{"formula": "HfTaSeTe3", "sg": "P1", "xc": "rVV10", "mean atomic volume [Å3/atom]": 28}
{"formula": "KAsS2", "sg": "P-3m1", "xc": "BEEF-vdW", "mean atomic volume [Å3/atom]": 24}
{"formula": "rubidium chloride", "sg": "P63/mmc", "observed": "RbCl (Fm-3m): volume = 35.60 Å³/atom (diffraction)", "xc": "r2SCAN+rVV10", "mean atomic volume [Å3/atom]": 35}
{"formula": "Cu2ZnSnS2Te2", "sg": "Fmm2", "case": "at 8 GPa", "xc": "PET-OMat-S (machine-learned potential)", "mean atomic volume [Å3/atom]": 22}
{"formula": "Nb3V2Cr", "sg": "Cmmm", "xc": "r2SCAN meta-GGA", "mean atomic volume [Å3/atom]": 15}
{"formula": "zinc blende cobalt mononitride", "xc": "DFT-LDA", "mean atomic volume [Å3/atom]": 9}
{"formula": "TaTiMoS6", "sg": "P3m1", "xc": "r2SCAN+D3(BJ)", "mean atomic volume [Å3/atom]": 19}
{"formula": "Ag3AuAl4", "sg": "I4mm", "xc": "EAM (force field)", "mean atomic volume [Å3/atom]": 17}
{"formula": "WP", "sg": "P-6m2", "observed": "WP (Pnma): volume = 14.39 Å³/atom (diffraction)", "xc": "DFT (PBEsol)", "mean atomic volume [Å3/atom]": 14}
{"formula": "PtCu2Ga", "sg": "P4/mmm", "xc": "DFT (PBEsol)", "mean atomic volume [Å3/atom]": 13}
{"formula": "YScCTe", "sg": "P63mc", "xc": "r2SCAN meta-GGA", "mean atomic volume [Å3/atom]": 20}
{"formula": "NaLuS2", "sg": "R-3m", "case": "+3% biaxial strain in the (0001) plane", "observed": "unstrained NaLuS2 (R-3m): volume = 21.49 Å³/atom (293 K, diffraction)", "xc": "r2SCAN meta-GGA", "mean atomic volume [Å3/atom]": 22}
{"formula": "Au2ZnGeS3Te", "sg": "Cm", "xc": "r2SCAN+SOC", "mean atomic volume [Å3/atom]": 23}
{"formula": "LaZr2Zn", "sg": "P4/mmm", "xc": "r2SCAN meta-GGA", "mean atomic volume [Å3/atom]": 23}
{"formula": "Ba2AuAgAs2", "sg": "Amm2", "xc": "DFT-LDA", "mean atomic volume [Å3/atom]": 26}
{"formula": "Ga4BP4Sb", "sg": "R3m", "case": "at 9 GPa", "xc": "HSE12s", "mean atomic volume [Å3/atom]": 18}
{"formula": "NaLi2LaBi2", "sg": "P-3m1", "xc": "PET-OMat-S (machine-learned potential)", "mean atomic volume [Å3/atom]": 26}
{"formula": "ordered Mg0.25Cd0.25Hg0.5Te", "sg": "Cm", "xc": "DFT (PBEsol)", "mean atomic volume [Å3/atom]": 34}
{"formula": "CsHF", "sg": "C2/m", "case": "+0.75% uniaxial strain along [100]", "xc": "vdW-DF3-opt1", "mean atomic volume [Å3/atom]": 22}
{"formula": "Pd5Sn", "sg": "R32", "xc": "r2SCAN meta-GGA", "mean atomic volume [Å3/atom]": 16}
{"formula": "SrPbP", "sg": "P4/nmm", "case": "at 4.5 GPa", "xc": "PET-MAD-S 1.6 (machine-learned potential)", "mean atomic volume [Å3/atom]": 28}
{"formula": "Rh3Pd3Zn3InGa2", "sg": "Cmm2", "case": "at 2 GPa", "xc": "r2SCAN meta-GGA", "mean atomic volume [Å3/atom]": 14}
{"formula": "CaSnSe2", "sg": "R-3m", "xc": "MS-B86bl", "mean atomic volume [Å3/atom]": 28}
{"formula": "In2Ga4As3Sb3", "sg": "P3m1", "xc": "r2SCAN meta-GGA", "mean atomic volume [Å3/atom]": 28}